Computed values

| Crystal | Symmetry | Case | Method | Remark | Volume [Å³/atom] | lab value |
|---|---|---|---|---|---|---|
| Ba2ZrTiO6 | #225 | - | rigid-ion Morse (force field) | - | 13.7 | - |
| HfTaGe2 | #123 | - | GGA-PBEsol | - | 18.3 | - |
| WMoRu6 | #187 | -4.5% equibiaxial strain in (11-20) | GGA-PBE | - | 13.6 | - |
| Cr3NiP4O16 | #6 | - | PBE+U | - | 11.3 | - |
| Y2O3 | #167 | - | GGA-PBEsol | - | 14.3 | Y2O3 (Ia-3): volume 14.81 Å³/atom (diffraction) |
| CdCl2-type NiI2 | - | - | DFT-LDA | not the ground state | 27.4 | - |
| Ag2O3 | #43 | uniaxially strained by -1.5% along [001] | GGA-PBEsol | - | 12.2 | unstrained Ag2O3 (Fdd2): volume 12.36 Å³/atom (diffraction) |
| Cd2SeTe | R-3m | - | revPBE | - | 26.7 | - |
| BaSrHf2O6 | #123 | under 6 GPa pressure | SevenNet-0 (machine-learned potential) | - | 14.0 | - |
| 2H-SiC | #186 | - | revTPSS | - | 10.3 | volume 10.34 Å³/atom (diffraction) |
| WZ InP | - | under 1 GPa pressure | GGA-PBE | - | 26.0 | InP (F-43m) at ambient pressure: volume 25.41 Å³/atom (diffraction) |
| BeZn2 | #38 | -0.5% equibiaxial strain in (100) | GGA-PBE | - | 12.6 | - |